First-principles data

| crystal | space group | system | method | remark | result | experiment |
|---|---|---|---|---|---|---|
| tetragonal SrTaNO₂ | I4cm | neutral nitrogen vacancy (V_N), 40-atom cell, μ_i = μ_i(pure element) | SevenNet-0+D3(BJ) (machine-learned potential) | - | defect formation energy 2.79 eV | - |
| triclinic HgZn₃SSe₃ | P1 | neutral sulfur on the selenium site (S_Se) (next to 1 Hg and 3 Zn), calculated in a cell of 32 atoms | HSE06 | - | average displacement of first-nearest-neighbor atoms away from the defect site -0.086 Å; largest host-atom relaxation distance 0.096 Å | - |
| Mg3Hf3Zr | P63/m | (0001) surface, 12.3 Å film | r²SCAN+SOC | - | surface energy σ 1.39 J/m^2 | - |
| tetragonal Ni₄Au₃ | I4/mmm | - | PET-OMat-S (machine-learned potential) | - | volume per atom 13.8 Å³/atom | - |
| trigonal Mg₇In₂ | P-31m | - | MACE-MPA-0 (machine-learned potential) | without LO-TO splitting | highest Γ-point phonon frequency 193 cm^-1 | - |
| cubic TiH₂ (111) | - | slab thickness = 12.6 Å | r2SCAN | - | surface energy σ 1.35 J/m^2 | - |
| orthorhombic MgB₄ | Pnma | magnesium-site tantalum (Ta_Mg), 1 of 8 replaced | SCAN | - | total spin moment per cell 0.926 μ_B; maximum atom-resolved spin moment 0.445 μ_B | - |
| zircon-type ScVO₄ | - | scandium-site bismuth (Bi_Sc), 1 of 6 replaced | PBEsol | - | calculated largest gap near E_F 2.028 eV; calculated occupied-unoccupied gap 2.028 eV | undoped ScVO4 (I41/amd): optical gap 3.49 eV (77 K, lowest band of the luminescence excitation spectrum) |
| tetragonal LuBi₂O₄At | P4/mmm | bismuth-site lead (Pb_Bi), 1 of 8 replaced | r²SCAN+rVV10 | doubtful: it includes the strain energy of another functional's geometry | substitution energy 0.64 eV | - |
| tetragonal Fe₄Pd₄Ni (100) | I4/mmm | slab thickness = 8.0 Å | r2SCAN | - | magnetization M 1.60 μB/atom | - |
| pyrite-type PtO₂ (110) | - | slab thickness = 10.4 Å | HSE06 | - | calculated minimum vertical band gap 1.189 eV | - |
| rhombohedral BaPdAgZn | R3m | - | OFR2 | - | DOS within ~0.2 eV of E_F 0.397 states/eV per atom; average Fermi velocity 5.714 10⁵ m/s | - |